The (10-11) surface of trigonal Te [P3121] (5.3 Å film) was studied in DFT-PBE, where its E_vac − EF equals 5.0 eV. In the lab, Te (P3121) shows a work function of 4.95 eV.